Simulation summary

| compound | symmetry | case | expt. | method | remark | result |
|---|---|---|---|---|---|---|
| ScF3 | Pm-3m | H substituting for F, 1 in 24 | - | HSE | - | substitution energy 5.26 eV |
| Ga2AuPt | P-3m1, no. 164 | Si on the Ga site, 8.33% Si substitution | - | GGA-PBEsol | - | density of states within about 0.4 eV of the Fermi level 0.369 states/eV per atom |
| CoNi2Cu2Al5 | P4mm | (110) surface, 8.2 Å film | - | GGA-PBEsol | - | density of states within about 0.2 eV of the Fermi level 0.451 states/eV per atom; largest spin moment on one atom 0.000 μB |
| (010)-oriented ordered MoSi0.5Ge1.5 surface | Cm, no. 8 | 9.8 Å thick | - | GGA-PBEsol | - | work function 4.71 eV |
| K2SrThS4 | P2/m | neutral K vacancy (site 1 of 2), 48-atom cell, from the pure elements | - | r²SCAN | - | formation energy 3.90 eV |
| La2CuSbS5 | Ima2 | Ge substituting for Sb, 1 in 4 | undoped La2CuSbS5 (Ima2): band gap = 2.06 eV | HSE | doubtful: a missing or small moment may come from starting with too little spin, or none | computed widest gap near the Fermi level 2.284 eV; computed gap between filled and empty levels 0.000 eV |
| PdPt3Ni4Ge2Ti2 | I4mm, no. 107 | - | - | optPBE-vdW | doubtful: it includes the strain energy of another functional's geometry | formation energy -0.40 eV per atom |
| (11-20)-oriented CsHSe surface | R3m, no. 160 | 14.0 Å thick | - | HLE17 | - | ionization potential 5.46 eV |
| Zr4HF3 | I-42m, no. 121 | - | - | GGA-PBEsol | - | density of states within about 0.4 eV of the Fermi level 0.617 states/eV per atom |
| NpSe | Fm-3m | (110) surface, 12.1 Å film | - | DFT-LDA | - | density of states within about 0.2 eV of the Fermi level 4.227 states/eV per atom; spin polarisation near the Fermi level 86.92 %; largest spin moment on one atom 3.791 μB |
| Nb4SiBi2 | - | film with its surfaces parallel to the (100) planes, ca. 10 Å thick, in the ordered crystal's own setting, outermost Nb sites occupied by Ti | - | r²SCAN | - | density of states within about 0.2 eV of the Fermi level 0.710 states/eV per atom |
| 2H beta-gallium selenide | - | Ge on the Se site, on 1 of 16 sublattice sites | - | r²SCAN | doubtful: it includes the strain energy of another functional's geometry | substitution energy 2.87 eV |